DFT results

When InPb2ReO6 [Fm-3m] is calculated with PBEsol, the formation energy is -1.33 eV/atom.
We ran SevenNet-0 (machine-learned potential) on AgBr [F-43m] (+1.5% biaxial strain in the (001) plane) and found that its strain energy per atom is 0.505 meV per atom and its mean biaxial stress (tension positive) is 0.184 GPa.
We ran HSE06@PBE on a freestanding sheet of BiSb3Se6 and found that its E_vac − E_CBM is 4.68 eV.
When Cs2HfCl6 (Fm-3m) is measured, the optical gap is 5.6 eV (powder, photoluminescence excitation maximum of the intrinsic 375 nm emission). We ran TPSS on Cs2HfCl6 [Fm-3m] and found that its theoretical lowest direct bandgap is 4.437 eV.
When SnPbGe2 [P-4m2] (-0.75% uniaxial strain along [100]) is calculated with PBE, the strain energy per atom is 0.300 meV per atom and the σ_uniaxial (tensile > 0) is -0.406 GPa.
When SnSiO4 [P21] (+1.2% uniaxial strain along [100]) is calculated with r2SCAN, the theoretical lowest direct bandgap is 3.265 eV.
We ran GFN1-xTB (tight binding) on SnCSi6 [P-42m] and found that its atomic volume is 19.7 Å³/atom.
We ran PBE on tin(IV) nitride [I-43d] and found that its lowest zone-centre optic mode frequency (negative when imaginary) is 76.21 cm⁻¹.
We ran LAK on cubic perovskite potassium niobium oxide and found that its theoretical band gap is 1.98 eV.
When LaAl2ScO6 [P3m1] is calculated with WC, the conduction-band effective mass is 0.43 m0.
When a freestanding sheet of VSnSe4 is calculated with r2SCAN, the E_vac − EF is 5.73 eV.
When Co2PdNiGe4 [Pm] (+2% uniaxial strain along [010]) is calculated with PBEsol, the density of states within about 0.2 eV of the Fermi energy is 0.303 states/eV per atom, the strain energy per atom is 0.969 meV per atom and the σ_uniaxial (tensile > 0) is 1.517 GPa.
We ran PBE+D3(BJ) on K2ZnSiH8 [P3m1] (remark: doubtful) and found that its directional harmonic mean hole mass ⟨1/mh*⟩⁻¹ is 1.950 m0.
When Zr11VO24 [Pmm2] is calculated with PBE, the formation energy is -3.28 eV/atom.
Experiment gives Ge0.75Sn0.25S (Pnma) a band gap of 1.4 eV (nanostructure, diffuse reflectance). When SnGe3S4 [Cm] is calculated with PBEsol, the theoretical band gap is 0.20 eV.
We ran WC on a freestanding sheet of HfWS2Se2 (fixed HfZrS2Se2 cell) and found that its density of states within about 0.2 eV of the Fermi energy is 0.731 states/eV per atom.
In the lab, SnTiO3 (R-3) shows a band gap of 1.82 eV (powder, diffuse reflectance). We ran LDA on SnTiO3 [R-3] and found that its theoretical band gap is 1.54 eV.
When Y2Sc2InN5 [R3m] is calculated with SevenNet-l3i5 (machine-learned potential), the VRH shear modulus G is 98.49 GPa, the isotropic Young's modulus in the Voigt–Reuss–Hill (VRH) scheme is 250.1 GPa, the second-order elastic constant C11 is 324.3 GPa, the second-order elastic constant C12 is 119.3 GPa, the second-order elastic constant C13 is 104.5 GPa and the second-order elastic constant C33 is 322.4 GPa.
When ordered Hf0.5Zr0.5Si2 [F222] is calculated with PBE, the ρ is 6.443 g cm⁻³, the mean nearest-neighbour (NN) spacing is 2.654 Å, the unit-cell parameter a is 5.080 Å, the lattice parameter b is 8.644 Å, the unit-cell edge length c is 8.970 Å and the ⟨d⟩ from the Zr site to its 10 NNs is 2.828 Å.
When ordered Hf0.5Zr0.5N [P-6m2] is calculated with PW91, the density of states within about 0.2 eV of the Fermi energy is 0.271 states/eV per atom and the avg. Fermi velocity vF is 4.687 10⁵ m/s.
When CrC2 [P6/mmm] (fixed CrB2 cell) is calculated with PBEsol, the density of states within about 0.2 eV of the Fermi energy is 0.638 states/eV per atom, the avg. Fermi velocity vF is 4.336 10⁵ m/s, the spin polarisation in the vicinity of the Fermi level is 32.24 %, the highest spin magnetic moment among all atomic sites is 2.038 μ_B, the intraband plasma frequency ωp (isotropic average) is 7.468 eV and the ħω_p,ab is 7.623 eV.
We ran TPSS on RbKNb2O6 [P4/mmm] (+0.8% uniaxial strain parallel to [001]) (remark: doubtful) and found that its directional harmonic mean hole mass ⟨1/mh*⟩⁻¹ is 1.446 m0.
We ran PBEsol on Zn3SeTe2 [P3m1] and found that its bulk modulus B is 54 GPa.
We ran PET-OMat-S (machine-learned potential) on ordered PbSe0.25S0.75 [Pm-3m] (ε_biax = -1.2% in the (001) plane) (remark: without LO-TO splitting) and found that its highest Γ-point phonon frequency is 107 cm⁻¹.
We ran WC on BaCaZr2O6 [P4/mmm] and found that its theoretical lowest direct bandgap is 3.141 eV.
We ran PET-OMat-S (machine-learned potential) on ZrW3O8 [P-4m2] (remark: doubtful: it relaxed to a cell whose proportions differ from the given one's by over 8%; without LO-TO splitting) and found that its highest Γ-point phonon frequency is 589 cm⁻¹.
We ran WC on ordered W0.8Mo0.2N [Cm] and found that its density of states within about 0.2 eV of the Fermi energy is 0.540 states/eV per atom.
Experimentally, unstrained SnO2 (rutile, P42/mnm) has a highest zone-centre phonon of 779.2 cm⁻¹ (powder, Raman). When rutile stannic oxide [P42/mnm] ([001]–[100] shear strain: +2.4%) is calculated with rigid-ion Morse (force field) (remark: without LO-TO splitting), the highest Γ-point phonon frequency is 858 cm⁻¹.
We ran PBE on lithium bismuthate [R-3c] and found that its atomic volume is 12.5 Å³/atom.
When Ag2AuSn [Pmmn] is calculated with PET-OMat-S (machine-learned potential) (remark: without LO-TO splitting), the highest Γ-point phonon frequency is 135 cm⁻¹.
When WTi3N4 [P-3m1] is calculated with PET-OMAD-S (machine-learned potential), the atomic volume is 9.6 Å³/atom.
When ordered Ga0.5Al0.5N [Cm] (+0.5% uniaxial strain parallel to [010]) is calculated with LDA, the conduction-band effective mass is 0.26 m0.